We ran HSEsol on a sheet of ordered Sn$_{0.75}$Ge$_{0.25}$Se$_2$ (space group P$\bar{3}$m1, No. 164) (2-layer slab) and found that its calculated smallest direct gap is 0.980 eV. We ran HSE06@PBE on a (11$\bar{2}$0)-oriented surface of InGaAlAs$_3$ (space group P3m1, No. 156) (slab thickness = 6.1 Å) and found that its calculated smallest direct gap is 1.218 eV. We ran HSE06 hybrid DFT on TiS$_2$ (space group I$\bar{4}$2d, No. 122) and found that its calculated smallest direct gap is 2.619 eV. We ran HSEsol on a sheet of ordered W$_{0.5}$Mo$_{0.5}$Se$_2$ (space group Pmma, No. 51) (3-layer slab) and found that its calculated smallest direct gap is 1.773 eV. In experiments on bulk W0.5Mo0.5Se2 (alloy, P63/mmc), the smallest direct gap is 1.6 eV (80 K, reflectance). We ran HSE06 hybrid DFT on the (100) surface of Sc2GaN3 (space group Cmc21) (16.1 Å film) and found that its calculated smallest direct gap is 1.861 eV. When a sheet of 1T-SnSe$_2$ (2-layer slab) is calculated with optB88-vdW, the calculated smallest direct gap is 0.852 eV. As measured, bulk SnSe2 (CdI2 type, P-3m1) has a smallest direct gap of 1.97 eV (single crystal, 77 K, allowed direct transitions, optical absorption edge). When Pb2STe (space group R-3m) is calculated with DFT-LDA, the calculated smallest direct gap is 0.582 eV. When antifluorite K$_2$S is calculated with DFT-LDA, the calculated smallest direct gap is 2.667 eV. We ran HSE06@PBE on Si$_3$GeSn$_2$ (space group Imm2, No. 44) and found that its calculated smallest direct gap is 0.756 eV. We ran HSE06@PBE on a (0 1 0)-oriented surface of monoclinic Ga$_2$Se$_3$ (slab thickness = 12.0 Å) and found that its calculated smallest direct gap is 2.110 eV. Experimentally, bulk Ga2Se3 (Cc) has a band gap of 2.28 eV (optical absorption edge). We ran HSE06@PBE on a sheet of BiSbSe$_2$Te (space group R3m, No. 160) (1 layer thick) and found that its calculated smallest direct gap is 1.578 eV. Experimentally, bulk BiSbSe2Te (alloy, R-3m) has a band gap of 0.26 eV (5 K, onset of infrared transmittance). When a sheet of Sb$_2$Te$_3$ (space group R$\bar{3}$m, No. 166) (2-layer slab) is calculated with r2SCAN+D3(BJ), the calculated smallest direct gap is 0.529 eV. We ran r2SCAN+D3(BJ) on a sheet of ordered InSe$_{0.5}$S$_{0.5}$ (space group Cm, No. 8) (1 layer thick) and found that its calculated smallest direct gap is 2.527 eV. When a sheet of GeBi$_2$Te$_4$ (space group R$\bar{3}$m, No. 166) (2-layer slab) is calculated with HSE06 hybrid DFT, the calculated smallest direct gap is 0.980 eV. Measurements on bulk GeBi2Te4 (R-3m) find a band gap of 0.2 eV (0 K). When a (1 0 1)-oriented surface of LiMgN (space group P4$_2$/mmc, No. 131) (slab thickness = 11.5 Å) is calculated with GGA-PBE, the calculated smallest direct gap is 1.286 eV. When bulk LiMgN (alloy, Fm-3m) is measured, the band gap is 3.2 eV (photoacoustic spectroscopy). When a (1 1 0)-oriented surface of zinc blende InP (slab thickness = 8.3 Å) is calculated with HSE06@PBE, the calculated smallest direct gap is 1.968 eV. In the lab, bulk InP (F-43m) shows a band gap of 1.42 eV (Varshni fit to 0 K).